Q: What does HSE06 give for tetragonal stannous fluoride(001) (8.2 Å thick)?
A: The E_vac − E_CBM is 1.80 eV.

Q: What does PBE+D3(BJ) give for Ga6P3Sb2As(100) (No. 5) (12.3 Å thick)?
A: The E_vac − E_CBM is 3.84 eV.

Q: What does r²SCAN give for beta-silicon nitride(0001) (No. 176) (4.4 Å thick)?
A: The E_vac − E_CBM is 4.39 eV.
In the lab, Si3N4 (amorphous) shows an electron affinity of 2 eV.

Task: estimate the HSE06@PBE result for a 2D slab of ordered Mo0.25W0.75Se2.
Answer: E_vac − E_CBM 3.20 eV

Task: estimate the r²SCAN result for a sheet of InSe (R3m) (2 layers).
Answer: E_vac − E_CBM 4.43 eV
In the lab, InSe (layered, R3m) shows an electron affinity of 4.45 eV (few layers).

Q: What does PBEsol give for InGaSbAs(11-20) (No. 160) (10.8 Å thick)?
A: The E_vac − E_CBM is 4.16 eV.

Task: estimate the PBE result for zincblende Si0.5Ge0.5(110) (H-terminated 5.9 Å slab).
Answer: E_vac − E_CBM 3.20 eV

Task: estimate the r²SCAN result for the (010) surface of Ta2O5 (Cmmm) (19.7 Å film).
Answer: E_vac − E_CBM 4.48 eV
When Ta2O5 (phase not stated) is measured, the electron affinity is 3.3 eV.

Q: What does PBEsol give for ordered In0.6Ga0.4As(100) (No. 44) (4.2 Å thick)?
A: The E_vac − E_CBM is 3.70 eV.

Q: What does PBE give for the (001) surface plane of reidite (zirconium silicate) (No. 88) (10.6 Å thick)?
A: The E_vac − E_CBM is 3.40 eV.

Q: What does HSE06@PBE give for CuPt-ordered Ga0.5Al0.5As(11-20) (4.0 Å thick)?
A: The E_vac − E_CBM is 3.43 eV.

Task: estimate the HSEsol result for zincblende cadmium selenide(110) (4.4 Å thick).
Answer: E_vac − E_CBM 3.66 eV
In the lab, CdSe (wurtzite, P63mc) shows an electron affinity of 4.95 eV (300 K).

Q: What does PBEsol give for the (001) surface of GeSi2 (C2/m) (10.0 Å film, hydrogen-capped)?
A: The E_vac − E_CBM is 3.72 eV.

Q: What does PBEsol give for the (100) surface of Bi2OSe2 (P4/nmm) (6.1 Å film)?
A: The E_vac − E_CBM is 4.76 eV.

Q: What does PBEsol give for wurtzite aluminum arsenide(11-20) (No. 186) (12.0 Å thick)?
A: The E_vac − E_CBM is 3.93 eV.
Measurements on AlAs (F-43m) find an electron affinity of 3.5 eV (300 K).

Task: estimate the PBE result for rutile hafnium oxide(001) (8.1 Å thick).
Answer: E_vac − E_CBM 2.04 eV
Measurements on HfO2 (phase not stated) find an electron affinity of 2.5 eV.